formula	symmetry	case	method	result	experiment
Y₂O₃	R3̄c, rhombohedral	-	PBE	V/N 15 Å3/atom	Y2O3 (Ia-3): volume 14.87 Å³/atom (diffraction)
MgCd₂Zn₂Te₅ (112̄0) surface	R3m, rhombohedral	d_slab = 6.7 Å	r2SCAN	E_surf 0.3 J m-2	-
GeBi₂Te₄	R3̄m, rhombohedral	sheet, 1 monolayer	rev-vdW-DF2	cleavage energy 0.3 J m-2	-
Ga2TeSe	P3m1	sheet, 2 layers	r2SCAN	CBM depth below vacuum 3.8 eV	-